{"compound": "Ti2SSe3", "space_group": "P-3m1", "method": "r2SCAN+rVV10", "formation energy [eV per atom]": -1.38}
{"compound": "Hf2GeN", "space_group": "#194", "method": "PET-OMat-S (machine-learned potential)", "formation energy [eV per atom]": -1.15}
{"compound": "YScCSe", "space_group": "P63mc", "method": "mBEEF", "formation energy [eV per atom]": -1.31}
{"compound": "Zr3AgZn2", "space_group": "#123", "method": "DFT (LDA)", "remark": "doubtful: it includes the strain energy of another functional's geometry", "formation energy [eV per atom]": -0.20}
{"compound": "CsSnTlCl6", "space_group": "P312", "method": "PET-MAD-S 1.6+D3(BJ) (machine-learned potential)", "formation energy [eV per atom]": -1.34}
{"compound": "K4Pb2S2TeSe", "space_group": "Pm", "method": "DFT-r2SCAN", "formation energy [eV per atom]": -1.04}
{"compound": "MoRuGe", "space_group": "#187", "method": "SCAN", "formation energy [eV per atom]": -0.20}
{"compound": "Y6Si3TeS2", "space_group": "C2/m", "method": "DFT-r2SCAN", "formation energy [eV per atom]": -1.48}
{"compound": "MgCd4SSe4", "space_group": "#160", "method": "DFT-PBEsol", "formation energy [eV per atom]": -0.71}
{"compound": "HfW2C2", "space_group": "#166", "method": "DFT-HSE06", "remark": "doubtful: it includes the strain energy of another functional's geometry", "formation energy [eV per atom]": -0.40}
{"compound": "CoPt5", "space_group": "#123", "method": "DFT-HSE06", "formation energy [eV per atom]": -0.23}
{"compound": "BeCdZn2Te4", "space_group": "#160", "method": "DFT (LDA)", "remark": "doubtful: it includes the strain energy of another functional's geometry", "formation energy [eV per atom]": -0.31}
{"compound": "BeZn4S2Se3", "space_group": "#160", "method": "r2SCAN+rVV10", "formation energy [eV per atom]": -0.89}
{"compound": "Mg3Zn3S2TeSe3", "space_group": "#8", "method": "PET-MAD-S 1.6 (machine-learned potential)", "formation energy [eV per atom]": -1.14}
{"compound": "NaBiSe2", "space_group": "#160", "method": "DFT-PBEsol", "formation energy [eV per atom]": -0.70}
{"compound": "MgSiPAs", "space_group": "#24", "method": "r2SCAN+D3(BJ)", "formation energy [eV per atom]": -0.47}
{"compound": "Sr6Ag3AlSn2", "space_group": "#5", "method": "optB88-vdW", "remark": "doubtful: it includes the strain energy of another functional's geometry", "formation energy [eV per atom]": -0.44}
{"compound": "TiNbCu", "space_group": "#129", "method": "DFT-HSE06", "remark": "doubtful: it includes the strain energy of another functional's geometry", "formation energy [eV per atom]": -0.05}
{"compound": "RbNaNb2O6", "space_group": "#6", "method": "DFT-PBEsol", "remark": "doubtful: it relaxed to a cell whose proportions differ from the given one's by over 8%", "formation energy [eV per atom]": -2.54}
{"compound": "TaNi6Sn", "space_group": "P4/mmm", "method": "DFT-r2SCAN", "formation energy [eV per atom]": -0.24}
{"compound": "CsKBr2", "space_group": "#225", "method": "RPA@r2SCAN", "formation energy [eV per atom]": -2.06}
{"compound": "Al4Se3SCl4", "space_group": "#156", "method": "rSCAN", "remark": "doubtful: it includes the strain energy of another functional's geometry", "formation energy [eV per atom]": -1.40}
{"compound": "Pd2CuAl", "space_group": "#65", "method": "DFT-HSE06", "remark": "doubtful: it includes the strain energy of another functional's geometry", "formation energy [eV per atom]": -0.74}
{"compound": "Sb2Se3", "space_group": "#43", "lab value": "Sb2Se3 (Pnma): formation enthalpy -128 kJ/mol (at 298.15 K, by direct synthesis calorimetry)", "method": "DFT-r2SCAN", "formation energy [eV per atom]": -0.19}